Q: What does PBEsol give for orthorhombic calcium pyroniobate in Cmc2₁, #36?
A: The formation energy is -3.04 eV/atom.
Experimentally, Ca2Nb2O7 (P21) has a formation enthalpy of -3346 kJ/mol (298.15 K).

Task: estimate the PBE result for orthorhombic ordered Ge₀.₅Si₀.₅O₂ in Cmmm, #65.
Answer: lowest optical phonon at the zone centre (negative if imaginary) 184.9 cm⁻¹, mean electronic relative permittivity 3.941 and long-wavelength refractive index (mean over directions) 1.985

Q: What does PBE+U give for orthorhombic Co₂Ge₂Li₂O₇ in Ama2, #40?
A: The lattice constant a is 14.22 Å, the lattice constant b is 9.652 Å and the lattice constant c is 5.226 Å.

Q: What does PBE give for orthorhombic La₂O₄Zn in Cmce, #64?
A: The formation energy is -2.78 eV/atom.

Q: What does RPBE give for a two-dimensional structure of HfS₄Sn?
A: The ionization energy is 6.54 eV.

Q: What does HSE06@PBE give for tetragonal GaP₂Y in P-4m2, #115 (at the lattice parameters of InGaP₂)?
A: The computed smallest direct gap is 1.303 eV.

Q: What does LAK give for tetragonal GaSnTe₂ in P4/mmm, #123?
A: The density of states within about 0.2 eV of the Fermi level is 0.436 states/eV per atom and the mean Fermi velocity is 6.641 10⁵ m/s.

Q: What does PBE give for spinel ZnCr2S4 in Fd-3m (-1.5% uniaxial strain along [001], other dimensions held)?
A: The net magnetic moment is 0.86 μB/atom.
In the lab, unstrained ZnCr2S4 (Fd-3m) shows a saturation moment per atom of 0.8571 μB (single crystal, in a saturating field, 1.5 K, pulsed-field magnetisation).

Q: What does HSE03 give for Sn2ZrTiO6 in Pmm2 (+2% uniaxial strain along [001]) (remark: doubtful: the step to a band edge, which was taken from another method's bands, may not hold here)?
A: The computed band gap is 2.60 eV.

Task: estimate the r²SCAN result for Hf3TiNb2N6 in P-3m1.
Answer: lattice constant a 3.144 Å, lattice constant c 15.37 Å, density 10.77 g/cm³ and mean distance to the nearest neighbour 2.208 Å

Q: What does GW (G0W0@PBE) give for rhombohedral CdLi₂P₂Zn in R3m, #160 ((0001) plane strained biaxially by +2%)?
A: The computed band gap is 1.44 eV.

Q: What does PBEsol give for zinc-blende ZnS (remark: without LO-TO splitting)?
A: The highest zone-center phonon frequency is 278 cm-1.
In the lab, it shows a highest zone-centre phonon of 277 cm⁻¹ (Raman scattering at room temperature).

Q: What does PBEsol give for rhombohedral As₇Ga₃In₄ in R3m, #160 ((0001) plane strained biaxially by -1%)?
A: The energy relative to the unstrained cell is 1.942 meV/atom and the mean in-plane stress, positive in tension is -1.257 GPa.

Q: What does PBE give for ErFe4Ge2 in Pnnm?
A: The formation energy is -0.32 eV/atom.

Q: What does PBEsol give for Heusler Ni₂SnV?
A: The net magnetic moment is 0.15 μB/atom.

Q: What does r²SCAN give for trigonal HfN₃Nb₂ in P-3m1, #164 (at 5 gigapascals)?
A: The volume is 10.8 Å³/atom.

Task: estimate the revPBE result for YSc7N8 in P2/m (-1.5% biaxial strain in the (001) plane).
Answer: energy relative to the unstrained cell 7.534 meV/atom and mean in-plane stress, positive in tension -6.820 GPa

Task: estimate the r²SCAN result for rhombohedral ordered Mg₀.₅Zn₀.₅O in R-3m, #166.
Answer: computed smallest direct gap 3.701 eV
In the lab, Mg0.5Zn0.5O (alloy, P63mc) shows a band gap of 4.5 eV (film).

Task: estimate the SCAN result for orthorhombic GeO₄Ti in Pnc2, #30.
Answer: mean electron effective mass 1.44 m_e

Q: What does PBE give for PbAs2O6 in P-31m (at 7.5 GPa)?
A: The volume is 12.5 Å³/atom.

Q: What does PBE give for Hf2ZrNbO8 in Amm2 (-0.75% uniaxial strain along [100])?
A: The computed band gap is 0.00 eV.

Q: What does AM05 give for nickel?
A: The volume is 10.3 Å³/atom.
In the lab, Ni (Fm-3m) shows a volume of 10.94 Å³/atom (293 K, diffraction).

Task: estimate the r²SCAN result for cubic lead ferrotantalate in Fm-3m, #225 (uniaxial strain ∥ [111]: +1%) (remark: not the ground state).
Answer: volume 12.9 Å³/atom

Q: What does LDA give for cubic TiZn₂ in Fd-3m, #227 (initial space group R32)?
A: The density of states within about 0.4 eV of the Fermi level is 0.843 states/eV per atom, the spin polarisation near the Fermi level is -14.66 % and the largest spin moment on one atom is 0.909 μB.

Task: estimate the MACE-MPA-0 (machine-learned potential) result for trigonal AlGaSb₄Sc₂ in P3m1, #156 (remark: without LO-TO splitting).
Answer: highest zone-center phonon frequency 258 cm-1

Task: estimate the GFN1-xTB (tight binding) result for trigonal MoSSe₃W in P3m1, #156.
Answer: computed band gap 1.25 eV

Q: What does PBE give for δ1-molybdenum mononitride?
A: The volume is 10.2 Å³/atom.
As measured, MoN (P63mc) has a volume of 10.01 Å³/atom (diffraction).

Task: estimate the MACE-MPA-0 (machine-learned potential) result for In2Al4P3As3 in Cm.
Answer: volume 23.8 Å³/atom

Task: estimate the PBE+D3(BJ) result for orthorhombic MoS₈VW₂ in Pmm2, #25.
Answer: volume 17.0 Å³/atom

Task: estimate the PBE result for RuPdNi2Ge4 in Pm (+0.75% biaxial strain in the (100) plane).
Answer: longest distance from Ru to its first shell of neighbours 2.575 Å and strain normal to the (100) plane -0.888 %

Q: What does PBE give for Mg2Cd2HgS5 in P3m1 (on the lattice of Mg2Cd2HgSe5)?
A: The hole mass (harmonic mean over directions) is 0.311 m_e.

Task: estimate the LDA result for orthorhombic Al₃AsP₂ in Imm2, #44.
Answer: volume 20.7 Å³/atom